Simulation summary

At the OFR2 level, NiAs-type AlP (under 2 GPa) shows a cell volume per atom of 15.7 Å³ per atom.
According to PET-MAD-S 1.6 (machine-learned potential), Nb6MoW5 (Imm2) has a cell volume per atom of 16.9 Å³ per atom.
According to CHGNet 0.3.0 (machine-learned potential), Ni₃V₂O₈ (P1̄) has a cell volume per atom of 12.5 Å³ per atom. As measured, Ni3V2O8 (Cmce) has a volume of 10.65 Å³/atom (diffraction).
According to optB88-vdW, RbCdYBr₆ (P312) (remark: doubtful: it relaxed to a cell whose proportions differ from the given one's by over 8%) has a cell volume per atom of 36.8 Å³ per atom.
According to GGA-PBEsol, BiSb3Ge2O10 (P1) has a cell volume per atom of 14.4 Å³ per atom.
At the PET-OMAD-S (machine-learned potential) level, B3NP2 (Imm2) (+1.2% uniaxial strain along [001]) shows a cell volume per atom of 9.6 Å³ per atom.
According to HSE, SrMgCuZn (R3m) has a cell volume per atom of 25.1 Å³ per atom.
At the HSE level, YNi₃Cu₂ (P6/mmm) shows a cell volume per atom of 13.9 Å³ per atom.
According to r²SCAN, Ga₃AlN₂SbP (Cm) has a cell volume per atom of 16.8 Å³ per atom.
According to SCAN+rVV10, tetragonal YSi₂ (biaxially strained by +1.5% in the (110) plane) has a cell volume per atom of 19.3 Å³ per atom. In experiments on unstrained YSi2 (P6/mmm), the volume is 17.71 Å³/atom (diffraction).
According to HSE, Mo₂B₃ (Imm2) has a cell volume per atom of 9.5 Å³ per atom.
According to r²SCAN, MgYZn₂Ga (I4̄m2) has a cell volume per atom of 19.1 Å³ per atom.
At the vdW-DF-C09 level, KLaPo₂ (P6₃/mmc) shows a cell volume per atom of 39.9 Å³ per atom.
At the GGA-PBEsol level, pyrochlore Lu₂V₂O₇ (under 9 GPa) shows a cell volume per atom of 10.5 Å³ per atom.
According to MS2, YHfGa₆ (P4/mmm) has a cell volume per atom of 17.6 Å³ per atom.
According to MACE-MPA-0 (machine-learned potential), NiSn (P6₃/mmc) has a cell volume per atom of 17.7 Å³ per atom. In experiments on it, the volume is 18.18 Å³/atom (diffraction).
According to GGA-PBEsol, hexagonal La₂O₃ (P3̄m1) has a cell volume per atom of 16.0 Å³ per atom. Measurements on La2O3 (Ia-3) find a volume of 18.62 Å³/atom (diffraction).
According to HSE, Ca2Zn3Se3TeS (Cm) has a cell volume per atom of 26.0 Å³ per atom.
At the rVV10 level, TiPtS₂Se₂ (P3m1) (uniaxial strain ε = -3% along [11̄00]) shows a cell volume per atom of 21.0 Å³ per atom.
According to r²SCAN, CsKS (P4₂/mmc) has a cell volume per atom of 40.4 Å³ per atom.
According to r²SCAN, ZrAgGa₅ (P4/mmm) has a cell volume per atom of 18.2 Å³ per atom.
At the r²SCAN+D3(BJ)-ATM level, MgZnIn₄O₈ (R3m) shows a cell volume per atom of 12.5 Å³ per atom.
At the GGA-PBEsol level, Rb4ClBr3 (Pm-3m) (+1.2% uniaxial strain along [110]) shows a cell volume per atom of 39.1 Å³ per atom.
According to HISS, CdHg₂ZnTe₄ (Amm2) has a cell volume per atom of 33.0 Å³ per atom.